{"compound": "Sc2InAlN4", "space_group": "#99", "method": "PET-MAD-S 1.6 (machine-learned potential)", "formation energy [eV per atom]": -1.35}
{"compound": "Hf2CrN", "space_group": "#164", "method": "PET-OMat-S (machine-learned potential)", "formation energy [eV per atom]": -0.69}
{"compound": "Ba2Ir2CoRhB4", "space_group": "#21", "method": "DFT (PBEsol)", "remark": "doubtful: it relaxed to a cell whose proportions differ from the given one's by over 8%", "formation energy [eV per atom]": -0.45}
{"compound": "La4Rh4PbSi3", "space_group": "I4mm", "method": "r2SCAN meta-GGA", "formation energy [eV per atom]": -0.87}
{"compound": "AuSbTe", "space_group": "#15", "method": "revTPSS", "remark": "doubtful: it includes the strain energy of another functional's geometry", "formation energy [eV per atom]": -0.06}
{"compound": "K3Br2ClF6", "space_group": "#12", "method": "r2SCAN meta-GGA", "formation energy [eV per atom]": -1.88}
{"compound": "Hf2N2S", "space_group": "P63/mmc", "method": "DFT (PBEsol)", "formation energy [eV per atom]": -1.92}
{"compound": "Pb3CdSe2Te2", "space_group": "#160", "method": "PET-MAD-S 1.6 (machine-learned potential)", "formation energy [eV per atom]": -0.45}
{"compound": "TlMgYCl6", "space_group": "#149", "method": "r2SCAN meta-GGA", "formation energy [eV per atom]": -2.17}
{"compound": "Ta3NbN4O4", "space_group": "#1", "method": "DFT-LDA", "remark": "doubtful: it includes the strain energy of another functional's geometry", "formation energy [eV per atom]": -2.31}
{"compound": "Ag2S3Mo3O16", "space_group": "C2", "method": "DFT (PBEsol)", "formation energy [eV per atom]": -1.36}
{"compound": "AgBa2Br5", "space_group": "C2/c", "method": "PET-OMat-S (machine-learned potential)", "formation energy [eV per atom]": -1.89}
{"compound": "CuAu-type InCuS2", "method": "PET-OMAD-S (machine-learned potential)", "formation energy [eV per atom]": -0.51, "lab value": "InCuS2 (I-42d): formation enthalpy -221.7 kJ/mol"}
{"compound": "Gd5ScTeO12", "space_group": "#1", "method": "r2SCAN meta-GGA", "formation energy [eV per atom]": -3.28}
{"compound": "IrRh2Al3", "space_group": "#65", "method": "PET-OMat-S (machine-learned potential)", "formation energy [eV per atom]": -1.04}
{"compound": "ZrSi2Ge", "space_group": "#139", "method": "r2SCAN meta-GGA", "formation energy [eV per atom]": -0.11}
{"compound": "BaZrPt", "space_group": "#129", "method": "HSE06 hybrid DFT", "formation energy [eV per atom]": -0.73}
{"compound": "CsGaCdBr6", "space_group": "#149", "method": "LAK", "remark": "doubtful: it includes the strain energy of another functional's geometry", "formation energy [eV per atom]": -1.36}
{"compound": "Cs2TaNbO6", "space_group": "#38", "method": "SOGGA", "remark": "doubtful: it includes the strain energy of another functional's geometry", "formation energy [eV per atom]": -2.44}
{"compound": "Ca6AgAuIn4", "space_group": "I4/mmm", "method": "r²SCAN+D3(BJ)-ATM", "formation energy [eV per atom]": -0.57}
{"compound": "ZnSiO3 (zinc metasilicate)", "space_group": "#38", "method": "RPA@r²SCAN", "formation energy [eV per atom]": -2.44, "lab value": "ZnSiO3 (phase not stated): formation enthalpy -294.6 kcal/mol (298 K)"}
{"compound": "NaCaP", "space_group": "#216", "method": "DFT-LDA", "formation energy [eV per atom]": -0.89}
{"compound": "Ag2AlBTeSe3", "space_group": "#1", "method": "DFT-LDA", "remark": "doubtful: it includes the strain energy of another functional's geometry", "formation energy [eV per atom]": -0.23}
{"compound": "AgCu2SbSe4", "space_group": "#121", "method": "DFT (PBEsol)", "formation energy [eV per atom]": -0.12}